r²SCAN gives Hf2O6PbSr (Imm2, #44) an energy at which optical absorption first reaches 10 per micrometre of 4.479 eV, a 589 nm reflectivity of 15.19 %, a refractive index at 589 nm of 2.278, a k (589 nm) of 0.000, a refractive index at 193 nm of 2.623 and a k (193 nm) of 1.322.

PBEsol predicts that ZnSe (zinc(II) selenide) (I-43m, #217) has a volume per atom of 29 Å³/atom. As measured, ZnSe (F-43m) has a volume of 22.76 Å³/atom (diffraction).

rMS-RPBEl gives SrAl6 (P4/mmm) (on the lattice of SrGa6) a D(E) averaged from about 0.2 eV below to about 0.2 eV above EF of 0.312 states/eV per atom.

PBEsol predicts that CdNi2Se4Zn (I-42m, #121) has a heat of formation of -0.3 eV/atom.

TPSS gives B8 magnesium telluride an average electron effective mass of 0.29 m₀.

RS-DDH gives F6SbTl3 (R3, #146) a computed band gap Eg of 5.3 eV.

HSE06 gives GaSbSc2 (Cmcm, #63) a volume per atom of 23 Å³/atom.

r²SCAN predicts that BiMnO3 (C2/c) (spins ferromagnetic) has a net magnetic moment μ of 0.8 Bohr magnetons per atom. Measurements on BiMnO3 (monoclinic perovskite, C2/c) find a saturation moment per atom of 0.72 μB.

r²SCAN gives MgV2B6 (P6/mmm) a volume per atom of 8 Å³/atom.

PBEsol predicts that Ag3As2Cs3 (R-3m, #166) has a heat of formation of -0.3 eV/atom.

MACE-MPA-0 (machine-learned potential) predicts that AlFe8Ti3 (P3m1, #156) has a volume per atom of 13 Å³/atom.

PET-OMat-S (machine-learned potential) predicts that C8Cr3Hf2Ta3 (P2/m, #10) has a bulk modulus of 247 GPa.

DD-r2SCANH gives B2Cd2O7Si (P-421m, #113) a computed direct gap Eg,dir of 6.409 eV.

PBEsol predicts that Ir2Nb3Ti3 (Pmm2, #25) has a D(E) averaged from about 0.2 eV below to about 0.2 eV above EF of 0.825 states/eV per atom, a Hill shear modulus of 84.91 GPa, an E_Hill of 224.8 GPa, a Poisson's ratio (Hill) of 0.324, a longitudinal wave velocity of the polycrystalline aggregate of 5.570 km/s and a polycrystalline transverse sound velocity of 2.843 km/s.

HSE06 gives LaTaO4 (lanthanum orthotantalate) (Pbca, #61) a lattice parameter along the a axis of 7.537 Å, a lattice constant b of 7.892 Å, a lattice parameter c of 11.16 Å, a D_calc of 7.682 g/cc, a ⟨dNN⟩ of 2.036 Å and a minimum first-shell distance around Ta of 1.918 Å. In the lab, it shows a = 7.464, b = 7.829, c = 11.218 Å (diffraction, on the paper's own axes).

rev-vdW-DF2 gives S4Sn3Te2 (P3m1, #156) a heat of formation of -0.1 eV/atom.

HLE17 predicts that C3H5AuClN (P21/m) has a computed band gap Eg of 4.2 eV.

PBEsol+DMFT predicts that CoPtRh6 (Cmmm, #65) has a computed band gap Eg of 0.0 eV.

PBEsol gives Al2Hf2N5Nb (R-3m, #166) a min. optical phonon freq. at Γ (imag. as negative) of 92.10 cm-1.

r²SCAN gives Pb6S5Se4TeZn4 (Pm, #6) a heat of formation of -0.7 eV/atom.

PET-OMat-S (machine-learned potential) gives Au2P4Pb3Zn2 (P-3m1, #164) a volume per atom of 22 Å³/atom.

HSE06 gives Ge3Ta5Ti (R3, #146) (+0.8% biaxial strain parallel to (0001)) a D(E) averaged from about 0.2 eV below to about 0.2 eV above EF of 0.343 states/eV per atom, an E_strain of 1.367 meV/atom and an average of the two in-plane principal stresses (tension taken as positive) of 1.296 GPa.

r2SCAN+D3(BJ) gives Sn3S3Se2Te (P3m1) a volume per atom of 26 Å³/atom.

r²SCAN gives CoNi3S2Se2 (Cmm2, #35) a net magnetic moment μ of 0.2 Bohr magnetons per atom.